{"compound": "Pb3HfTi2O9", "space_group": "Cmmm", "method": "mBJ", "computed band-gap energy [eV]": 2.83}
{"compound": "InAlSb2", "space_group": "P-4m2", "system": "at 4 GPa", "method": "HSE06+D3(BJ)", "computed band-gap energy [eV]": 1.44}
{"compound": "Zn2HfGeO6", "space_group": "R3", "method": "PBEsol", "m_e* [m_e]": 0.30}
{"compound": "rutile TiO2", "space_group": "P42/mnm, tetragonal", "system": "under biaxial strain of -2% in the (001) plane", "method": "PBEsol", "ε_s": 230.4, "measured": "unstrained TiO2 (rutile, P42/mnm): static permittivity = 100 (ceramic)"}
{"compound": "L10 FeNi", "space_group": "P4/mmm", "system": "+2% biaxial strain in the (001) plane", "method": "AM05", "wavenumber of the lowest-lying optical phonon at the Brillouin zone centre (negative if imaginary) [cm⁻¹]": 232.9}
{"compound": "Ba3SeTe2", "space_group": "P3m1, trigonal", "system": "P3m1 ordering, 31% unlike pairs", "method": "PET-OMat-S (machine-learned potential)", "E_f [eV per atom]": -1.82}
{"compound": "Pd6GeSi2", "space_group": "P-6", "system": "+3% biaxial strain in the (0001) plane, other dimensions held", "method": "MACE-MPA-0 (machine-learned potential)", "energy relative to the unstrained structure [meV per atom]": 25.82, "mean in-plane stress σ_∥ (positive = tensile) [GPa]": 8.424}
{"compound": "GaVO4", "space_group": "Pmc21, orthorhombic", "method": "PBE", "unit-cell parameter a [Å]": 2.884, "b-axis length [Å]": 4.892, "c [Å]": 9.754, "crystal density [g cm⁻³]": 4.457, "average nearest-neighbour interatomic distance [Å]": 1.871, "min. O–1NN distance [Å]": 1.815}
{"compound": "In3AlN4", "space_group": "P3m1, trigonal", "method": "WC", "computed band-gap energy [eV]": 0.35}
{"compound": "Ag2SeP", "space_group": "R-3m, rhombohedral", "method": "PBE", "DOS near E_F (about ±0.2 eV) [states/eV per atom]": 0.536, "Fermi velocity averaged over the Fermi surface [10⁵ m/s]": 6.747}
{"compound": "CaF2-type PtAl2", "system": "in the unit cell of PtGa2", "method": "PBEsol", "DOS near E_F (about ±0.2 eV) [states/eV per atom]": 0.394, "Fermi velocity averaged over the Fermi surface [10⁵ m/s]": 9.927}
{"compound": "SnSiO4", "space_group": "F-43m, cubic", "system": "at 2 gigapascals", "method": "PBE+D3", "computed min. direct gap [eV]": 2.921}
{"compound": "H2CdO2", "system": "free-standing 2D crystal, biaxial in-plane strain ε = -1%", "method": "PBEsol", "remark": "without LO-TO splitting", "maximum zone-center phonon frequency (no LO-TO splitting) [cm⁻¹]": 3775}
{"compound": "MnRh6Co", "space_group": "P-6m2, hexagonal", "method": "MACE-MPA-0 (machine-learned potential)", "modulus of rigidity (Hill average) [GPa]": 100.0, "aggregate Young's modulus Y (VRH) [GPa]": 259.6, "elastic stiffness coefficient c11 [GPa]": 395.0, "elastic stiffness coefficient c12 [GPa]": 152.0, "elastic stiffness coefficient c13 [GPa]": 122.8, "elastic stiffness coefficient c33 [GPa]": 345.1}
{"compound": "BaSrRu2O6", "space_group": "P4/mmm", "method": "r²SCAN", "DOS near E_F (about ±0.2 eV) [states/eV per atom]": 0.253, "degree of spin polarisation around E_F [%]": -62.41, "largest local spin magnetic moment μ_spin [μB]": 1.472}
{"compound": "Ca2HfRuO6", "space_group": "C2/m", "method": "SevenNet-0 (machine-learned potential)", "E_f [eV per atom]": -2.59}
{"compound": "cubic perovskite BaMoO3", "system": "under biaxial strain of +1% in the (110) plane", "method": "MACE-MPA-0 (machine-learned potential)", "wavenumber of the lowest-lying optical phonon at the Brillouin zone centre (negative if imaginary) [cm⁻¹]": 96.92}
{"compound": "CaPdCoSb2", "space_group": "I-4m2, tetragonal", "system": "in the unit cell of CaPdCoAs2", "method": "r²SCAN", "net magnetic moment μ [Bohr magnetons per atom]": 0.00}
{"compound": "Ti4CoAlN2", "space_group": "P-6m2, hexagonal", "system": "-3% uniaxial strain parallel to [0001]", "method": "WC", "DOS near E_F (about ±0.2 eV) [states/eV per atom]": 0.688, "energy relative to the unstrained structure [meV per atom]": 9.928, "longitudinal stress in uniaxial tension (+) or compression (−) [GPa]": -8.756}
{"compound": "hexagonal ZnTe", "space_group": "P63mc, hexagonal", "method": "PBEsol", "crystal density [g cm⁻³]": 5.724, "average nearest-neighbour interatomic distance [Å]": 2.628, "unit-cell parameter a [Å]": 4.282, "c [Å]": 7.050, "⟨d⟩ from the Te site to its 4 NNs [Å]": 2.630, "measured": "a = 4.27, c = 6.99 Å (diffraction); ZnTe (cubic, F-43m): density = 5.636 g/cm³ (single crystal, 298 K)"}
{"compound": "sulvanite-type Cu3NbS4", "method": "PBEsol", "unit-cell parameter a [Å]": 5.426, "crystal density [g cm⁻³]": 4.280, "average nearest-neighbour interatomic distance [Å]": 2.316, "measured": "a = 5.501 Å (powder XRD)"}
{"compound": "TaSiCSn", "space_group": "P3m1, trigonal", "system": "at 5 gigapascals", "method": "PBEsol", "unit-cell parameter a [Å]": 3.101, "c [Å]": 22.89, "crystal density [g cm⁻³]": 8.879, "average nearest-neighbour interatomic distance [Å]": 2.157, "min. Si–1NN distance [Å]": 1.766, "longest Si bond length in the first coordination shell [Å]": 1.903}
{"compound": "Zr3N", "space_group": "R-3c, rhombohedral", "system": "under biaxial strain of -0.75% in the (0001) plane", "method": "PBEsol", "remark": "without LO-TO splitting", "maximum zone-center phonon frequency (no LO-TO splitting) [cm⁻¹]": 521}
{"compound": "rhombohedral ScF3", "space_group": "R-3c, rhombohedral", "method": "PBEsol", "crystal density [g cm⁻³]": 2.600, "average nearest-neighbour interatomic distance [Å]": 2.014, "unit-cell parameter a [Å]": 5.685, "c [Å]": 13.96, "⟨d⟩ from the Sc site to its 6 NNs [Å]": 2.014, "measured": "density = 2.62 g/cm³"}